First-principles data

rhombohedral BiGeSbSe₄ (R3m, No. 160) was studied in DFT-LDA (remark: without LO-TO splitting), where its maximum zone-center phonon frequency (no LO-TO splitting) equals 208 cm^-1.
monoclinic ordered Ge₀.₆₂₅Si₀.₃₇₅ (Cm, No. 8) ((010)-plane biaxial strain: -2%) was studied in r²SCAN (remark: without LO-TO splitting), where its maximum zone-center phonon frequency (no LO-TO splitting) equals 429 cm^-1.
Within HSE, La3In2Al (P-3m1) (remark: without LO-TO splitting) is found to have a maximum zone-center phonon frequency (no LO-TO splitting) of 207 cm^-1.
tetragonal CaNiMnGe₂ (I-4m2, No. 119) was studied in HSE (remark: without LO-TO splitting), where its maximum zone-center phonon frequency (no LO-TO splitting) equals 259 cm^-1.
rhombohedral Ti₃Mo₂Si₂C₇ (R3m, No. 160) ((0001)-plane biaxial strain: -1.5%) was studied in SevenNet-0 (machine-learned potential) (remark: without LO-TO splitting), where its maximum zone-center phonon frequency (no LO-TO splitting) equals 794 cm^-1.
Within PET-OMat-S (machine-learned potential), tetragonal BaCrNiAs₂ (I-4m2, No. 119) ((100)-plane biaxial strain: +1.2%) (remark: without LO-TO splitting) is found to have a maximum zone-center phonon frequency (no LO-TO splitting) of 274 cm^-1.
Within PET-OMAD-S+D3(BJ) (machine-learned potential), CdI2-type SiS₂ (P-3m1, No. 164) (+0.75% [11-20] uniaxial strain) (remark: without LO-TO splitting) is found to have a maximum zone-center phonon frequency (no LO-TO splitting) of 575 cm^-1. As measured, unstrained SiS2 (bulk chain structure of edge-sharing tetrahedra, Ibam) has a highest zone-centre phonon of 630 cm⁻¹ (Raman).
Within PET-MAD-S 1.6 (machine-learned potential), trigonal YAlWO₆ (P312, No. 149) (remark: without LO-TO splitting) is found to have a maximum zone-center phonon frequency (no LO-TO splitting) of 815 cm^-1.
CuGa3P2S2 (P-4m2) was studied in GGA-PBEsol (remark: without LO-TO splitting), where its maximum zone-center phonon frequency (no LO-TO splitting) equals 383 cm^-1.
Hf2Ti2O (P4/mmm) was studied in r²SCAN (remark: without LO-TO splitting), where its maximum zone-center phonon frequency (no LO-TO splitting) equals 474 cm^-1.
Within GGA-PBEsol, trigonal Ti₃AlC₂N₂ (P3m1, No. 156) (remark: without LO-TO splitting) is found to have a maximum zone-center phonon frequency (no LO-TO splitting) of 678 cm^-1.
tetragonal SrNbIr₂Al (I-4m2, No. 119) was studied in PET-MAD-S 1.6 (machine-learned potential) (remark: without LO-TO splitting), where its maximum zone-center phonon frequency (no LO-TO splitting) equals 309 cm^-1.
rhombohedral MnHfH₆ (R-3m, No. 166) was studied in HSE (remark: without LO-TO splitting), where its maximum zone-center phonon frequency (no LO-TO splitting) equals 2018 cm^-1.
Within r²SCAN, cotunnite-type CaH₂ (Pnma, No. 62) (remark: without LO-TO splitting) is found to have a maximum zone-center phonon frequency (no LO-TO splitting) of 1170 cm^-1.
Within DFT-LDA, B2 CoAl (Pm-3m, No. 221) (shear strain of +2.4% between the [110] and [001] directions) (remark: without LO-TO splitting) is found to have a maximum zone-center phonon frequency (no LO-TO splitting) of 370 cm^-1.
pyrochlore Sc₂Si₂O₇ (Fd-3m, No. 227) (at a pressure of 8 GPa) was studied in HSE (remark: without LO-TO splitting), where its maximum zone-center phonon frequency (no LO-TO splitting) equals 922 cm^-1.
Within PET-OMAD-S (machine-learned potential), rhombohedral ordered In₀.₄Ga₀.₄Al₀.₂As (R3m, No. 160) (remark: without LO-TO splitting) is found to have a maximum zone-center phonon frequency (no LO-TO splitting) of 354 cm^-1.
orthorhombic KTlInTaSe₄ (I222, No. 23) was studied in r²SCAN (remark: without LO-TO splitting), where its maximum zone-center phonon frequency (no LO-TO splitting) equals 275 cm^-1.
monoclinic Au₂Pd₂In (C2/m, No. 12) was studied in GGA-PBEsol (remark: without LO-TO splitting), where its maximum zone-center phonon frequency (no LO-TO splitting) equals 164 cm^-1.
Within GGA-PBEsol, rhombohedral KRb₂InCl₆ (R-3, No. 148) (fixed Cs₂KInCl₆ cell) (remark: without LO-TO splitting) is found to have a maximum zone-center phonon frequency (no LO-TO splitting) of 265 cm^-1.
tetragonal AgCuZnSiS₄ (I-4, No. 82) was studied in HSE (remark: without LO-TO splitting), where its maximum zone-center phonon frequency (no LO-TO splitting) equals 511 cm^-1.
Within GFN1-xTB (tight binding), rhombohedral ordered Ga₀.₇₅Al₀.₂₅N (R3m, No. 160) ([11-20] axis strained by +1.6%, remaining dimensions unchanged) (remark: without LO-TO splitting) is found to have a maximum zone-center phonon frequency (no LO-TO splitting) of 520 cm^-1.
cubic MgGa₂Se₄ (Fd-3m, No. 227) was studied in r²SCAN (remark: without LO-TO splitting), where its maximum zone-center phonon frequency (no LO-TO splitting) equals 287 cm^-1.
tetragonal CoNiP (P4/nmm, No. 129) was studied in HSE (remark: without LO-TO splitting), where its maximum zone-center phonon frequency (no LO-TO splitting) equals 507 cm^-1.
Ti2Cr (Cmcm) was studied in r²SCAN (remark: without LO-TO splitting), where its maximum zone-center phonon frequency (no LO-TO splitting) equals 282 cm^-1.
tetragonal ScLa₂Ga₃ (P4/mmm, No. 123) was studied in HSE (remark: without LO-TO splitting), where its maximum zone-center phonon frequency (no LO-TO splitting) equals 196 cm^-1.
trigonal Pb₃Mg₃Se₅Te (P3m1, No. 156) (fixed Cd₃Mg₃Se₅Te cell) was studied in GGA-PBEsol (remark: without LO-TO splitting), where its maximum zone-center phonon frequency (no LO-TO splitting) equals 332 cm^-1.
Within GGA-PBEsol, tetragonal VFe₃ (I4/mmm, No. 139) (remark: doubtful; without LO-TO splitting) is found to have a maximum zone-center phonon frequency (no LO-TO splitting) of 337 cm^-1.
cubic BaPt₄Cd (F-43m, No. 216) ((001)-plane biaxial strain: -2%) was studied in HSE (remark: without LO-TO splitting), where its maximum zone-center phonon frequency (no LO-TO splitting) equals 209 cm^-1.
Within PET-MAD-S 1.6 (machine-learned potential), rhombohedral ordered Mg₀.₄Hg₀.₄Zn₀.₂S (R3m, No. 160) (fixed Cd₂Hg₂ZnS₅ cell) (remark: without LO-TO splitting) is found to have a maximum zone-center phonon frequency (no LO-TO splitting) of 374 cm^-1.
Within PET-MAD-S 1.6 (machine-learned potential), InBN2 (P-4m2) (remark: without LO-TO splitting) is found to have a maximum zone-center phonon frequency (no LO-TO splitting) of 905 cm^-1.
Within MACE-MPA-0 (machine-learned potential), Zr2TaCN (C2) (remark: without LO-TO splitting) is found to have a maximum zone-center phonon frequency (no LO-TO splitting) of 552 cm^-1.